orthorhombic osmium sesquisilicide [Pbcn, orthorhombic], Si-site N, site 8d at 0.13 0.4 0.4; r2SCAN with HSE06 band edges (remark: further charges may be stable); zero-phonon transition energy for hole capture by the q = 0 defect: 0.84 eV; relaxation energy E_rel (hole capture, initial charge 0): 0.22 eV; average phonon energy for hole capture in charge state 0: 32 meV; classical barrier for nonradiative hole capture in charge state 0: 0.42 eV; luminescence peak if a centre of charge 0 captures a hole radiatively: 0.61 eV; 300 K emission peak width (FWHM) for capture of a VBM hole by the 0 charge state: 0.27 eV
ZnSe, B migration by the interstitial mechanism, zinc-blende, charge +1; DFT-r2SCAN (remark: this method missed its lab check); 3D migration barrier: 0.58 eV
hexagonal O22Sn5W8 [P6_3/m, hexagonal], O monovacancy, site 2a at 0 0 0.25; r2SCAN with HSE06 band edges; no. of unpaired electrons for defect charge +2: 0.00; no. of unpaired electrons for defect charge +1: 1; no. of unpaired electrons for defect charge 0: 0.00
bixbyite indium oxide, Sb diffusing interstitially, q = +5; DFT-r2SCAN (remark: In r2SCAN a form with the displaced host atom further from the guest, or the host further rearranged, lies up to 1.4 eV below the lowest compact form); 3D migration barrier: 1.81 eV
ZnSnF6 [R-3], interstitial F, in the growth that favours it most; r2SCAN with HSE06 band edges; formation energy at the VBM for charge state +1: 1.17 eV; formation energy at the VBM for charge state 0: 2.33 eV; formation energy at the VBM for charge state -1: 4.72 eV
gallium antimonide, Ru diffusing interstitially, q = 0, unpaired electrons: 2; DFT-r2SCAN (remark: The search reached its limit of time before it had tried every likely hop, so a lower path is likelier than usual); 3D migration barrier: 0.77 eV
trirutile magnesium tantalate, (100)-oriented surface, terminated by 3 O, with MgTa2 beneath, from the bulk band edges; DFT-r2SCAN; conduction band minimum below the vacuum level: 4.88 eV
rock-salt TiC [Fm-3m]; DFT-r2SCAN; average volume per atom: 10.1 Å3/atom; vs observed: volume = 10.13 Å³/atom (diffraction)
bixbyite yttrium oxide, diffusion of O-site N via O vacancies, q = +1; RPA+ on HSE06's orbitals (remark: this method missed its lab check); 3D migration barrier: 1.58 eV
SrVI4 [C2/m]; r2SCAN+U+rVV10; distance between the nearest vanadium and iodine atoms: 2.91 Å; distance between the nearest strontium and iodine atoms: 3.23 Å
monoclinic BGa7N8 [Cm, monoclinic], N-site O, site 4b at 0.08 0.28 0.53; DFT-HSE06 (remark: further charges may be stable); (+/-) CTL above the VBM: 3.36 eV; (+/-) CTL below the CBM: 0.06 eV
TlGaTe2 [I4/mcm], (110) surface, ending in half a plane of Tl over Te; r2SCAN+rVV10; scalar surface stress ½ Tr f (positive if tensile): 0.2 N/m
monoclinic lutetium pyrosilicate [P2_1/c, monoclinic], (010)-oriented surface, O-terminated, with O and Lu beneath, from the bulk band edges; DFT-HSE06; ionization potential (IP): 8.44 eV
tetragonal perovskite strontium hafnate, Hf-site Ni; r2SCAN with HSE06 band edges (remark: The perfect crystal gains by a distortion that a defect or a carrier set off in another calculation, so it is probably unstable at 0 K, and these numbers are for the undistorted form); emission linewidth at 300 K for electron capture by the -1 charge state: 0.74 eV
monoclinic ZrO2 [P21/c], Ce on Zr's site; r2SCAN with HSE06 band edges (remark: further charges may be stable); no. of unpaired electrons for defect charge +2: 0.00; no. of unpaired electrons for defect charge 0: 0.00; no. of unpaired electrons for defect charge -1: 1
rhombohedral C4NSc8 [R-3m, rhombohedral], (10-11)-oriented surface, terminated by half a layer of Sc, with 2 C, 4 Sc and C2N beneath; DFT-r2SCAN; work function: 3.00 eV
Ba4RhO6 [R-3c], (10-11) surface, ending in half a plane of Ba over O, from the bulk band edges; DFT-r2SCAN (remark: The ionisation energy lies outside the usual range, so it may be wrong); ionization potential (IP): 1.70 eV
orthorhombic La8Nb7O22 [Ccc2, orthorhombic], (100)-oriented surface, terminated by 4 O, with 4 La beneath; DFT-r2SCAN; scalar surface stress ½ Tr f (positive if tensile): 3.8 N/m
tetragonal FePd2 [I4/mmm, tetragonal], (101)-oriented surface, Pd-terminated, with Pd beneath and, on the other side, Fe-terminated, with Pd beneath; DFT-r2SCAN; mean E_surf: 1.87 J m-2; azimuthally averaged mean surface stress (tensile > 0): 1.6 N/m
tetragonal B2CS [I-42d, tetragonal], S on the B site; DFT-HSE06; (+/0) CTL above the VBM: 0.96 eV; (+/0) CTL below the CBM: 1.26 eV; (0/-) CTL above the VBM: 1.74 eV; (0/-) CTL below the CBM: 0.48 eV
tetragonal Ga2Se2Te [I4_1md, tetragonal], native Te interstitial, in the growth that favours it most; r2SCAN+rVV10 with HSE06 band edges (remark: further charges may be stable); formation energy at the VBM for charge state +3: 0.95 eV; formation energy at the VBM for charge state +2: 0.54 eV; formation energy at the VBM for charge state +1: 1.07 eV; formation energy at the VBM for charge state 0: 1.14 eV; formation energy at the VBM for charge state -1: 3.45 eV; formation energy at the VBM for charge state -2: 5.70 eV
orthorhombic yttrium orthoferrite, (121)-oriented surface, O-terminated, with 2 O, O and O beneath; r2SCAN+U; filled surface-state level above E_v: 0.51 eV; scalar surface stress ½ Tr f (positive if tensile): 1.5 N/m
monoclinic hafnium oxide [P2_1/c, monoclinic], defect pair of Hf-site La and Hf-site Si; DFT-HSE06 (remark: the host may rearrange around La_Hf–Si_Hf(+2); the host may rearrange around La_Hf(+1)); association energy (energy released on pairing) for La_Hf (q = +1) + Si_Hf (q = +1) → (La_Hf–Si_Hf) (q = +2): 0.94 eV
low-temperature trivanadium pentoxide, (001)-oriented surface, terminated by 2 O, with 2 V, O, O, 2 V, O, O, 2 V, 2 O, 2 O, 2 O, 2 V and 2 O beneath, from the bulk band edges; r2SCAN+U; conduction band minimum below the vacuum level: 4.18 eV
hexagonal ordered Sc1.5Al0.5N [P6_3/mmc, hexagonal], (10-10)-oriented surface, terminated by 0.5 Al (out of ScAl), with Sc (out of ScN), N (out of ScN), ScAl0.5 (out of ScAl) and ScN beneath; DFT-r2SCAN; scalar surface stress ½ Tr f (positive if tensile): 1.3 N/m
orthorhombic O4ScW [Cmmm, orthorhombic], (111)-oriented surface, terminated by 2 O, with ScW beneath; r2SCAN+U; filled surface-state level above E_v: 0.16 eV; scalar surface stress ½ Tr f (positive if tensile): 1.1 N/m
Gd0.875Y0.125NbO4 [C2/c], random alloy; DFT-r2SCAN; enthalpy of formation: -3.42 eV/atom
cubic AsMnPd2 [Fm-3m, cubic], (100)-oriented surface, terminated by half a layer of MnAs, with 2 Pd beneath; DFT-r2SCAN; work function: 4.52 eV
LiNbO3-type ZnTiO3 [R3c], N on O's site, in the growth that favours it most; r2SCAN with HSE06 band edges; formation energy (E_F = E_g/2): 2.05 eV
SrMgGe [Pnma], As on Ge's site; r2SCAN with HSE06 band edges (remark: further charges may be stable); (+/0) CTL above the VBM: 0.39 eV; (+/0) CTL below the CBM: 0.01 eV
beta-tin tetraborate, B monovacancy, site 4b at 0.25 0.82 0.91; DFT-HSE06; (2-/3-) CTL above the VBM: 1.26 eV; (2-/3-) CTL below the CBM: 3.53 eV
rhombohedral O2RbSm [R-3m, rhombohedral], Sm-site Zr, in the growth that favours it most; r2SCAN with HSE06 band edges (remark: further charges may be stable); formation energy at the VBM for charge state +1: -3.25 eV; formation energy at the VBM for charge state 0: 1.40 eV